First-principles data

r2SCAN+SOC predicts that Ta5W2 in C2/m (-0.5% biaxial strain in the (001) plane) has a DOS within ~0.2 eV of E$_F$ of 0.891 states/eV per atom.
PET-OMat-S (machine-learned potential) predicts that B20 chromium monogermanide in P2$_1$3 (pressure: 3 GPa) has a volume of 13.5 Å³/atom.
MACE-MPA-0 (machine-learned potential) gives monoclinic intermetallic MnFe$_3$PtNi$_3$ in Cm (sheared by +3.6% between the [010] and [001] axes) (remark: not the ground state) an E(ε) − E(0) of 4.593 meV/atom and a shear stress τ of 3.360 GPa.
HSE03 gives cubic niobium cobalt silicide (NbCo$_2$Si) in Fm$\bar{3}$m a DOS within ~0.2 eV of E$_F$ of 0.255 states/eV per atom, a near-E$_F$ spin polarization of 85.93 % and a maximum local spin moment of 1.530 μ_B.
PBEsol+D3(BJ) predicts that CaCd2P2 in P-3m1 has a calculated bandgap of 1.13 eV. Experiment gives it a band gap of 1.58 eV (powder, photoluminescence).
r2SCAN predicts that cubic intermetallic Pt$_7$Ni in Fm$\bar{3}$m (-2% uniaxial strain parallel to [111]) has a magnetic moment of 0.39 μ_B/atom.
PBEsol predicts that Al7Sb5As2 in R3m (-1% biaxial strain in the (0001) plane) has an electron band mass of 0.18 m_0.
LDA gives monoclinic NaCP in Cm (pressure: 0.5 GPa) a volume of 19.1 Å³/atom.
HSE06 gives zircon-type scandium vanadate an a-axis lattice constant of 6.787 Å, a lattice parameter c of 6.109 Å, a volumetric mass density of 3.774 g cm⁻³, an avg. NN distance r$_{NN}$ of 1.768 Å, a d$_{min}$(Sc–first shell) of 2.138 Å and a distance from scandium to the furthest atom in its first coordination sphere of 2.363 Å. Experimentally, it has a = 6.775, c = 6.136 Å (zircon) and a density of 3600 kg/m³.
r2SCAN gives BaYO6I in P312, #149 a volume of 16.8 Å³/atom.
PBEsol+D3(BJ) predicts that orthorhombic TlOBr in Pmmn (using the TlOCl cell parameters) has a calculated smallest direct gap of 0.775 eV.
HSE12s predicts that cubic intermetallic Rh$_7$Au in Fm$\bar{3}$m (remark: without LO-TO splitting) has a highest phonon wavenumber at q = 0 (without LO–TO splitting) of 245 1/cm.
DD-RSH-CAM predicts that rhombohedral Sr$_2$SBr$_2$ in R$\bar{3}$m has a calculated bandgap of 5.80 eV.
r2SCAN predicts that monoclinic indium copper tin antimonide (In$_2$Cu$_3$SnSb$_3$) in Cm (-1.5% uniaxial strain parallel to [010]) (remark: doubtful: the k-mesh, or the interpolation on it, may be too coarse) has an E(ε) − E(0) of -0.121 meV/atom and a stress along the uniaxial loading direction (positive for tension) of 0.130 GPa.
PBEsol gives cubic intermetallic Zn$_2$Gd in Fd$\bar{3}$m (-1% uniaxial strain parallel to [110]) a volume of 18.4 Å³/atom.
WC predicts that Nb3MoC2N2 in P3m1 has a DOS within ~0.2 eV of E$_F$ of 0.329 states/eV per atom.